First-principles data

formula & symmetry & case & functional & remark & result & observed \\
\hline
D022 titanium trialuminide & I4/mmm & point defect Sb$_\text{Al}$ (site 1 of 2), 1 of 27 replaced & DFT-HSE06 & - & DOS near E$_F$ (about ±0.4 eV) 0.294 states/eV per atom & - \\
Mo$_3$NbSe$_7$Te & P1 & point defect Al$_\text{Mo}$ (next to 5 Se and 1 Te), 1 of 6 replaced & HSE06+D3(BJ) & - & DOS near E$_F$ (about ±0.4 eV) 0.360 states/eV per atom & - \\
Hf$_4$MoPd & P4/mmm & - & DFT-HSE06 & - & DOS near E$_F$ (about ±0.4 eV) 0.968 states/eV per atom & - \\
Hf3ZrTiN5 & R3m & B substituting for N (site 2 of 5), 1 in 20 & r²SCAN+SOC & - & DOS near E$_F$ (about ±0.4 eV) 0.316 states/eV per atom & - \\
O$_6$RuScSr$_2$ & R-3 & - & DFT-PBEsol & not the ground state; doubtful: the moment doesn't fit the electron count, so bands are partly filled on this k-mesh & DOS near E$_F$ (about ±0.4 eV) 0.260 states/eV per atom; spin polarization P close to the Fermi level 33.66 %; largest single-site spin moment (m$_{max}$) 1.528 μB & O6RuScSr2 (P21/c): ordered moment = 1.97 μB (for Ru, 3 K, neutron powder diffraction) \\
Ru6Pt & P-3m1 & - & DFT-r2SCAN & - & DOS near E$_F$ (about ±0.4 eV) 0.868 states/eV per atom & - \\
YScPd2 & Immm & - & DFT-PBEsol & - & DOS near E$_F$ (about ±0.4 eV) 0.701 states/eV per atom & - \\
Ga$_2$MgPd$_4$Sc & R-3m & neutral point defect V$_\text{Sc}$, periodic cell with 32 atoms & r²SCAN-L & - & DOS near E$_F$ (about ±0.4 eV) 0.471 states/eV per atom & - \\
GaMg$_3$ & P-6m2 & - & MS0 & doubtful & DOS near E$_F$ (about ±0.4 eV) 0.402 states/eV per atom & - \\
Ni4AuIn & F-43m & - & DFT-r2SCAN & not the ground state; doubtful & DOS near E$_F$ (about ±0.4 eV) 0.998 states/eV per atom & - \\
In$_2$Mg$_5$Rh & Amm2 & - & AM05 & - & DOS near E$_F$ (about ±0.4 eV) 0.315 states/eV per atom; enthalpy of mixing ΔH$_{mix}$ from the P63/mmc end members Rh$_3$In and Mg$_3$In -76.78 meV atom⁻¹ & - \\
AlLuSi & Cmcm & neutral point defect V$_\text{Al}$, periodic cell with 36 atoms & r²SCAN+SOC & - & DOS near E$_F$ (about ±0.4 eV) 0.310 states/eV per atom & - \\
Mo$_5$Ta$_3$ & Im-3m & - & DFT-PBEsol & - & DOS near E$_F$ (about ±0.4 eV) 0.563 states/eV per atom & - \\
Mo$_5$Pt$_4$ & I4/mmm & neutral point defect V$_\text{Mo}$ (next to 6 Mo and 6 Pt), periodic cell with 27 atoms & DFT-PBEsol & - & DOS near E$_F$ (about ±0.4 eV) 0.874 states/eV per atom & - \\
SrRuGe3 & P63/mmc & neutral Sr vacancy, 30-atom cell & r²SCAN+SOC & - & DOS near E$_F$ (about ±0.4 eV) 0.433 states/eV per atom & - \\
InO$_4$W & P2$_1$/c & point defect F$_\text{O}$ (2-fold site), 1 of 16 replaced & DFT-r2SCAN & - & DOS near E$_F$ (about ±0.4 eV) 0.409 states/eV per atom & - \\
BiLaSbY & R3m & point defect Zr$_\text{La}$, 14.3% Zr substitution & DFT (LDA) & - & DOS near E$_F$ (about ±0.4 eV) 0.226 states/eV per atom & - \\
Co$_4$Cu & I4/mmm & - & DFT-r2SCAN & - & DOS near E$_F$ (about ±0.4 eV) 0.759 states/eV per atom; spin polarization P close to the Fermi level -64.93 %; largest single-site spin moment (m$_{max}$) 1.911 μB & - \\
Ag$_{10}$LaSr & Pmmm & neutral point defect La$_\text{i}$, periodic cell with 24 atoms & DFT-HSE06 & - & DOS near E$_F$ (about ±0.4 eV) 0.473 states/eV per atom & - \\
Cu$_2$Sb$_2$Se$_5$ & - & neutral point defect Se$_\text{Cu}$ in a sheet, periodic cell with 36 atoms & DFT-PBEsol & - & DOS near E$_F$ (about ±0.4 eV) 0.449 states/eV per atom & - \\
Cu$_4$Pt$_5$ & P1 & point defect Au$_\text{Cu}$ (site 1 of 4), 1 of 16 replaced & r²SCAN+D3(BJ)-ATM & - & DOS near E$_F$ (about ±0.4 eV) 0.774 states/eV per atom & - \\
Ga$_3$Ti$_{12}$Zn & P4/mmm & point defect In$_\text{Ga}$ (site 2 of 2), 1 of 6 replaced & BEEF-vdW & - & DOS near E$_F$ (about ±0.4 eV) 1.197 states/eV per atom & - \\
AuRh$_3$Zn$_4$ & Pmmm & point defect Li$_\text{Zn}$ (next to 4 Au and 4 Rh), 1 of 16 replaced & DFT-HSE06 & - & DOS near E$_F$ (about ±0.4 eV) 0.264 states/eV per atom & - \\
NbPd$_8$ & I4/mmm & - & MS1 & - & DOS near E$_F$ (about ±0.4 eV) 0.820 states/eV per atom & - \\
Sc$_5$Sn$_3$ & P6$_3$/mcm & - & r²SCAN+rVV10 & - & DOS near E$_F$ (about ±0.4 eV) 0.660 states/eV per atom & - \\
Co$_4$Rh & P-6m2 & - & WC & - & DOS near E$_F$ (about ±0.4 eV) 1.141 states/eV per atom; spin polarization P close to the Fermi level -29.61 %; largest single-site spin moment (m$_{max}$) 1.840 μB & - \\
AgPd$_9$Sn$_2$ & P4/mmm & neutral point defect V$_\text{Sn}$, periodic cell with 24 atoms & DFT-HSE06 & - & DOS near E$_F$ (about ±0.4 eV) 0.633 states/eV per atom & - \\
N$_3$Ti$_2$Zr & P-3m1 & point defect O$_\text{N}$ (site 4 of 4), 1 of 24 replaced & r²SCAN+D3(BJ) & - & DOS near E$_F$ (about ±0.4 eV) 0.377 states/eV per atom & - \\
Yb2Au3Sn2 & C2/m & - & SOGGA & - & DOS near E$_F$ (about ±0.4 eV) 0.337 states/eV per atom & - \\
AgAu$_4$Mg$_2$Zn & P4/mmm & point defect In$_\text{Mg}$ (14-fold site), 1 of 8 replaced & r²SCAN+SOC & - & DOS near E$_F$ (about ±0.4 eV) 0.258 states/eV per atom & - \\
kotulskite (PdTe) & P63/mmc & Cl substituting for Te, 1 in 16 & DFT-HSE06 & - & DOS near E$_F$ (about ±0.4 eV) 0.418 states/eV per atom & - \\
CdMn$_4$Ta & F-43m & - & AM05 & - & DOS near E$_F$ (about ±0.4 eV) 1.232 states/eV per atom; spin polarization P close to the Fermi level 27.06 %; largest single-site spin moment (m$_{max}$) 0.503 μB & - \\